First-principles data

CrB₂F₈ [No. 84]
functional: r2SCAN+U+rVV10
bulk elastic modulus: 18 GPa

Fe₄YCaSi₄ [No. 123]
functional: GGA-PBEsol
bulk elastic modulus: 133 GPa

Re₂Mo₂H₃ [No. 55]
functional: GGA-PBEsol
bulk elastic modulus: 324 GPa

Cd₂Hg [No. 139]
functional: r²SCAN
bulk elastic modulus: 49 GPa

Y3Fe4B4H2 [I4/mmm]
functional: r²SCAN
bulk elastic modulus: 131 GPa

YGeRuO₆ [No. 163]
functional: r²SCAN
bulk elastic modulus: 173 GPa

P4S10 [P-1]
functional: r2SCAN+rVV10
bulk elastic modulus: 10 GPa

TaLiO₃ [No. 62]
functional: r²SCAN
bulk elastic modulus: 88 GPa
measured: TaLiO3 (trigonal, R3c): bulk modulus = 126.36 GPa (298 K, Hill average of measured adiabatic single-crystal elastic constants)

AlMn₂Sc [No. 139]
functional: r²SCAN
bulk elastic modulus: 82 GPa

Li12AgTi5Si6O29 [Cmm2]
functional: r²SCAN
bulk elastic modulus: 106 GPa

MgTi2Se4 [Fd-3m]
functional: r²SCAN
bulk elastic modulus: 67 GPa

FeNb2O3 [P4/mmm]
functional: r²SCAN
bulk elastic modulus: 237 GPa

MoZnS₄ [No. 82]
functional: r²SCAN
bulk elastic modulus: 16 GPa

Al₂PtMn [No. 123]
functional: r²SCAN
bulk elastic modulus: 125 GPa

MoFe₃O₆ [No. 2]
functional: r2SCAN+U
bulk elastic modulus: 210 GPa

zinc-blende InSb
functional: r2SCAN+rVV10
bulk elastic modulus: 46 GPa
measured: bulk modulus = 46.6 GPa (293 K)

NiPd4 [R-3m]
functional: r²SCAN
bulk elastic modulus: 183 GPa

L21 AlMnPd₂
functional: r²SCAN
bulk elastic modulus: 155 GPa

ScYO₃ [No. 73]
functional: r²SCAN
bulk elastic modulus: 162 GPa

MnSiO₄ [No. 109]
functional: r²SCAN
bulk elastic modulus: 279 GPa

Ge₃N₄ [No. 164]
functional: r²SCAN
bulk elastic modulus: 96 GPa
measured: Ge3N4 (Fd-3m): bulk modulus = 322 GPa (laser ultrasonics)

Fe₁₀ZnLi₉Se₁₂S₈ [No. 82]
functional: r2SCAN+U+rVV10
bulk elastic modulus: 43 GPa

Ba₈Na₄IBr₃O₂₄ [No. 221]
functional: r²SCAN
bulk elastic modulus: 90 GPa

LaRhSb [Pnma]
functional: r²SCAN
bulk elastic modulus: 98 GPa